Calculated properties

Compound  Space group  System  experimental value  Functional  Calculated band gap [eV]
Ca₂TiPbO₆  No. 123  -  -  LDA  0.4
Ge₃Si  No. 160  +2.4% shear deformation between [0001] and [112̄0]  -  B3LYP  1.3
WTiO₄  No. 65  biaxially strained by +1% in the (010) plane  -  TPSS  0.0
Sn5C3Ge2  P3m1  -  -  LDA  0.0
Mg3SnSi2N6  P31m  +2% biaxial strain in the (11-20) plane  -  HSE06@PBE  1.4
Pt₂Si  No. 194  at 6 GPa  -  r2SCAN  0.0
InAl2NSb2  I-4m2  -  -  HSEsol  0.0
CaH₂O₂  No. 164  biaxially strained by +3% in the (0001) plane  -  GW (G0W0 from PBE)  6.6
GaAl₇As₄Sb₄  No. 8  biaxially strained by -1.5% in the (100) plane  -  MS2  0.8
wurtzite MgS  -  biaxially strained by -1.6% in the (0001) plane  -  GW (G0W0 from PBE)  5.3
NaLaZr2O6  P4/mmm  at 6 GPa  -  GW (G0W0 from PBE)  4.6
ZrAs  No. 225  biaxially strained by +1.5% in the (001) plane  unstrained ZrAs (P63/mmc): band gap 0 eV (metallic, no gap)  r2SCAN  0.0
InGaP2  P3m1  +0.8% biaxial strain in the (0001) plane  InGaP2 (phase not stated): band gap 1.83 eV (p-type layer in tandem cell)  GW (G0W0 from PBE)  1.2
Pb₂SnTiO₆  No. 99  initial space group P4mm  -  LDA+U  2.2
W₃ReS₈  No. 25  +2.4% strain applied along the [001] axis  -  LDA  0.0
AlYO₃  No. 156  +2% (0001) biaxial strain, out-of-plane dimension fixed  -  GW (G0W0 from PBE)  4.1
Sc₄IrCuAl₂  No. 166  biaxially strained by +0.5% in the (0001) plane  -  PBE  0.0
Sn3ZnO4  -  sheet  -  PBE  2.6
PbZn₂Ge₂  No. 139  -  -  r2SCAN  0.0
rock-salt LiBr  -  -  band gap 7.6 eV (NaCl structure)  GW (G0W0 from PBE)  7.3
Ge₂SiN₄  No. 74  -  -  PBE  2.3
Cs₃La₃Si₂Br₄  No. 9  -  -  PBE  0.7
wurtzite ZnSe  -  -  band gap 2.8 eV (wurtzite, 0 K, direct)  GLLB-SC  2.4
wurtzite GaN  No. 186  biaxially strained by +3% in the (0001) plane  unstrained GaN (wurtzite, P63mc): band gap 3.4 eV (at Γ)  HSE06@PBE  2.8
AuCuGa₂O₄  No. 187  at 9 GPa  -  HSE06  1.6
Cs₃Rb  No. 225  biaxially strained by -2% in the (111) plane  -  PBEsol  0.0
SnGeO₄  No. 65  biaxially strained by -1.5% in the (010) plane  -  HSE06  2.8
10H-SiC  No. 156  biaxially strained by +2.4% in the (0001) plane  unstrained SiC (phase not stated): band gap 3.0 eV (298 K)  HSE06@PBE  2.8
GeSi₃O₈  No. 5  biaxially strained by +2.4% in the (001) plane  -  HSE06@PBE  6.8
In3Li5O4  C2/m  -  -  r2SCAN  0.0
forsterite (Mg2SiO4)  Pnma  +0.75% uniaxial strain along [100]  unstrained Mg2SiO4 (forsterite, Pnma): band gap 8.7 eV (300 K, normal-incidence specular reflectance)  r2SCAN  5.7
HfPbTe₂Se₂  -  free-standing 2D crystal  -  HSE06  0.0